[r2SCAN+rVV10] Ca2Cl8NaSb (P2/m): formation energy = -2.09 eV per atom
[r2SCAN+U] Mn2O24P6SnV3 (P1): energy above hull = 9 meV/atom, density = 3.53 g/cm³, formation energy with spin-orbit coupling = -2.459 eV/atom
[r2SCAN] Bi2BrO4Tl (P4/mmm): distance to the next valence band = 0.62 eV
[r2SCAN+rVV10] C10H14Cl2MnN2O2 (P-1): volume = 10.0 Å³ per atom; vs measured: volume = 10.40 Å³/atom (150 K, diffraction)
[r2SCAN] AgLaPtSn2 (P4/nmm): states at the Fermi level per eV per atom of its element (La 5d) = 0.50, states at the Fermi level per eV per atom of its element (La 4f) = 0.11, states at the Fermi level per eV per atom of its element (Pt 5d) = 0.19, states at the Fermi level per eV per atom of its element (Ag 4d) = 0.056, states at the Fermi level per eV per atom of its element (Sn 5s) = 0.043, states at the Fermi level per eV per atom of its element (Sn 5p) = 0.33
[r2SCAN+rVV10 shifted to the HSE06 gap] BrI2LiNa2 (Cmc21): refractive index at 589 nm (along a) = 1.85, refractive index at 589 nm (along b) = 1.84, refractive index at 589 nm (along c) = 1.84
[r2SCAN+rVV10] Ce3Sb5Ti (P63/mcm), 121Sb Mössbauer effect: mean isomer shift against InSb = 0.35 mm/s
[r2SCAN] Co4Ge7Hf4 (I4/mmm): calculated band gap with spin-orbit coupling = 0.00 eV